Calculated properties

EAM (force field) predicts that Co3Pt (space group Pm-3m) has a longitudinal speed of sound in a polycrystal of 4.523 km/s, a transverse speed of sound in a polycrystal of 2.049 km/s and an elastic Debye temperature of 301.6 K. PBE predicts that CoSi2 (space group I4/mmm) has a longitudinal speed of sound in a polycrystal of 7.143 km/s, a transverse speed of sound in a polycrystal of 3.741 km/s and an elastic Debye temperature of 543.7 K. Experiment gives CoSi2 (Fm-3m) a Debye temperature of 510 K. SevenNet-l3i5 (machine-learned potential) gives half-Heusler NiVAs (space group F-43m) a longitudinal speed of sound in a polycrystal of 4.641 km/s, a transverse speed of sound in a polycrystal of 1.827 km/s and an elastic Debye temperature of 250.2 K. PET-OMAD-S (machine-learned potential) gives zinc-blende BeO a longitudinal speed of sound in a polycrystal of 11.49 km/s, a transverse speed of sound in a polycrystal of 6.861 km/s and an elastic Debye temperature of 1189 K. Experiment gives BeO (P63mc) a Debye temperature of 1173 K (approximate). Experiment gives BeO (bromellite, P63mc) a transverse speed of sound of 7.345 km/s (polycrystal, 298 K, ultrasonic interferometry). Experiment gives BeO (wurtzite, P63mc) a longitudinal speed of sound of 12.157 km/s (298 K, Hill average of single-crystal elastic constants, ultrasonic pulse). MACE-MPA-0 (machine-learned potential) gives rock-salt InAs (space group Fm-3m) a longitudinal speed of sound in a polycrystal of 3.835 km/s, a transverse speed of sound in a polycrystal of 1.997 km/s and an elastic Debye temperature of 232.7 K. In the lab, InAs (F-43m) shows a longitudinal speed of sound of 4.28 km/s and a transverse speed of sound of 2.35 km/s. In the lab, InAs (sphalerite, F-43m) shows a Debye temperature of 249 K. SevenNet-0 (machine-learned potential) gives cubic SnSrO3 a longitudinal speed of sound in a polycrystal of 6.318 km/s, a transverse speed of sound in a polycrystal of 3.605 km/s and an elastic Debye temperature of 495.9 K. PBE+D3(BJ) predicts that c-TiS2 has a longitudinal speed of sound in a polycrystal of 5.484 km/s, a transverse speed of sound in a polycrystal of 3.173 km/s and an elastic Debye temperature of 396.7 K. Experimentally, TiS2 (P-3m1) has a Debye temperature of 234 K (calorimetric, from T^3 term below 7 K, low-temperature heat capacity). GFN1-xTB (tight binding) predicts that zinc-blende AlP (on the lattice of GaP) has a longitudinal speed of sound in a polycrystal of 6.963 km/s, a transverse speed of sound in a polycrystal of 4.086 km/s and an elastic Debye temperature of 477.5 K. Experimentally, unstrained AlP (F-43m) has a Debye temperature of 687 K (300 K). Tersoff (force field) gives diamond-cubic Ge (space group Fd-3m) (at 1.5 GPa) a longitudinal speed of sound in a polycrystal of 5.449 km/s, a transverse speed of sound in a polycrystal of 3.304 km/s and an elastic Debye temperature of 386.8 K. As measured, Ge (Fd-3m) at ambient pressure has a longitudinal speed of sound of 5.41 km/s. As measured, Ge (cubic, Fd-3m) at ambient pressure has a transverse speed of sound of 3.2 km/s. As measured, Ge (diamond, Fd-3m) at ambient pressure has a Debye temperature of 370 K. MACE-MPA-0 (machine-learned potential) predicts that vacancy-ordered double perovskite SnCs2Br6 has a longitudinal speed of sound in a polycrystal of 2.069 km/s, a transverse speed of sound in a polycrystal of 1.216 km/s and an elastic Debye temperature of 117.8 K. PET-OMat-S (machine-learned potential) predicts that SnSi7 (space group P-43m) (on the lattice of Si7Ge) has a longitudinal speed of sound in a polycrystal of 7.246 km/s, a transverse speed of sound in a polycrystal of 3.971 km/s and an elastic Debye temperature of 479.6 K. PET-OMat-S (machine-learned potential) predicts that Pd2Si (space group Fm-3m) has a longitudinal speed of sound in a polycrystal of 4.887 km/s, a transverse speed of sound in a polycrystal of 2.026 km/s and an elastic Debye temperature of 272.9 K. As measured, Pd2Si (P-62m) has a Debye temperature of 337 K (calorimetric, low-temperature specific heat). LDA predicts that SiGe (space group P6_3/mmc) has a longitudinal speed of sound in a polycrystal of 5.126 km/s, a transverse speed of sound in a polycrystal of 2.580 km/s and an elastic Debye temperature of 333.4 K. PET-OMat-S (machine-learned potential) predicts that VFeSb (space group F-43m) (on the lattice of NbFeSb) has a longitudinal speed of sound in a polycrystal of 4.679 km/s, a transverse speed of sound in a polycrystal of 2.448 km/s and an elastic Debye temperature of 313.1 K. MACE-MPA-0 (machine-learned potential) gives NbPtSi (space group F-43m) a longitudinal speed of sound in a polycrystal of 4.622 km/s, a transverse speed of sound in a polycrystal of 1.391 km/s and an elastic Debye temperature of 180.6 K. SevenNet-l3i5 (machine-learned potential) gives L12 PtNi3 (space group Pm-3m) a longitudinal speed of sound in a polycrystal of 4.981 km/s, a transverse speed of sound in a polycrystal of 2.458 km/s and an elastic Debye temperature of 357.4 K. MACE-MPA-0 (machine-learned potential) gives Pb3Y (space group Pm-3m) a longitudinal speed of sound in a polycrystal of 2.530 km/s, a transverse speed of sound in a polycrystal of 1.109 km/s and an elastic Debye temperature of 121.1 K. SevenNet-0 (machine-learned potential) gives Hf2SrPbO6 (space group Fm-3m) a longitudinal speed of sound in a polycrystal of 5.727 km/s, a transverse speed of sound in a polycrystal of 3.195 km/s and an elastic Debye temperature of 436.5 K. EAM (force field) predicts that Au7Ni (space group Fm-3m) has a longitudinal speed of sound in a polycrystal of 3.419 km/s, a transverse speed of sound in a polycrystal of 1.351 km/s and an elastic Debye temperature of 179.7 K. SevenNet-0 (machine-learned potential) gives AuCu3-type In3Y (space group Pm-3m) a longitudinal speed of sound in a polycrystal of 3.083 km/s, a transverse speed of sound in a polycrystal of 1.274 km/s and an elastic Debye temperature of 146.4 K. PET-OMat-S (machine-learned potential) predicts that HfNi4Sn (space group F-43m) has a longitudinal speed of sound in a polycrystal of 4.743 km/s, a transverse speed of sound in a polycrystal of 2.345 km/s and an elastic Debye temperature of 327.9 K. PET-OMat-S (machine-learned potential) gives cubic VC a longitudinal speed of sound in a polycrystal of 9.835 km/s, a transverse speed of sound in a polycrystal of 6.088 km/s and an elastic Debye temperature of 960.7 K. Stillinger-Weber (force field) gives zinc-blende CdSe (space group F-43m) (on the lattice of HgSe) a longitudinal speed of sound in a polycrystal of 4.033 km/s, a transverse speed of sound in a polycrystal of 2.331 km/s and an elastic Debye temperature of 253.2 K. In the lab, unstrained CdSe (P63mc) shows a longitudinal speed of sound of 3.68 km/s (polycrystal, 295 K, ultrasonic pulse-echo) and a Debye temperature of 180 K. In the lab, unstrained CdSe (hexagonal, class 6mm, P63mc) shows a transverse speed of sound of 1540 m/s (piezoelectrically stiffened shear mode v4D). PBE gives gamma-Si3N4 a longitudinal speed of sound in a polycrystal of 12.58 km/s, a transverse speed of sound in a polycrystal of 7.938 km/s and an elastic Debye temperature of 1278 K. As measured, Si3N4 (Fd-3m) has a longitudinal speed of sound of 12.55 km/s (cubic spinel (gamma), ceramic, Brillouin scattering) and a transverse speed of sound of 7.84 km/s (cubic spinel (gamma), ceramic, Brillouin scattering). As measured, Si3N4 (phase not stated) has a Debye temperature of 1150 K. SevenNet-l3i5 (machine-learned potential) gives B1 CdO a longitudinal speed of sound in a polycrystal of 4.844 km/s, a transverse speed of sound in a polycrystal of 2.321 km/s and an elastic Debye temperature of 324.6 K. Experimentally, it has a Debye temperature of 255 K (NaCl type, 298 K, diffraction, X-ray Debye-Waller factors). PBE+D3 predicts that CuAu-ordered GaInSb2 (remark: doubtful: the k-mesh, or the interpolation on it, may be too coarse) has a longitudinal speed of sound in a polycrystal of 3.714 km/s, a transverse speed of sound in a polycrystal of 2.063 km/s and an elastic Debye temperature of 214.6 K. SevenNet-0 (machine-learned potential) gives antifluorite PbMg2 a longitudinal speed of sound in a polycrystal of 3.142 km/s, a transverse speed of sound in a polycrystal of 1.631 km/s and an elastic Debye temperature of 179.7 K. Experiment gives it a Debye temperature of 274 K. MACE-MPA-0 (machine-learned potential) gives L12 Rh3Nb a longitudinal speed of sound in a polycrystal of 6.334 km/s, a transverse speed of sound in a polycrystal of 3.503 km/s and an elastic Debye temperature of 471.6 K. SevenNet-0 (machine-learned potential) gives L12 Ni3Fe a longitudinal speed of sound in a polycrystal of 5.323 km/s, a transverse speed of sound in a polycrystal of 2.501 km/s and an elastic Debye temperature of 376.4 K. Measurements on Ni3Fe (phase not stated) find a Debye temperature of 400 K (calorimetric, approximate value, specific heat). MACE-MPA-0 (machine-learned potential) predicts that half-Heusler LuPtBi (space group F-43m) has a longitudinal speed of sound in a polycrystal of 3.350 km/s, a transverse speed of sound in a polycrystal of 1.552 km/s and an elastic Debye temperature of 179.4 K. Measurements on LuPtBi (F-43m) find a Debye temperature of 190 K (cubic half-Heusler, calorimetric, specific heat). MACE-MPA-0 (machine-learned potential) gives galena (PbS) (space group Fm-3m) (started as rocksalt) a longitudinal speed of sound in a polycrystal of 3.387 km/s, a transverse speed of sound in a polycrystal of 1.861 km/s and an elastic Debye temperature of 205.2 K. As measured, it has a longitudinal speed of sound of 3.77 km/s (galena), a transverse speed of sound of 1910 m/s, or 1.91 km/s (NaCl type) and a Debye temperature of 227 K (cubic, single crystal). PBE predicts that 2H-SiC has a longitudinal speed of sound in a polycrystal of 12.05 km/s, a transverse speed of sound in a polycrystal of 7.615 km/s and an elastic Debye temperature of 1137 K. In experiments on SiC (3C, F-43m), the Debye temperature is 1200 K. In experiments on SiC (phase not stated), the longitudinal speed of sound is 12.2 km/s (ceramic, average over several tests, plate impact tests) and the transverse speed of sound is 7.485 km/s (ceramic).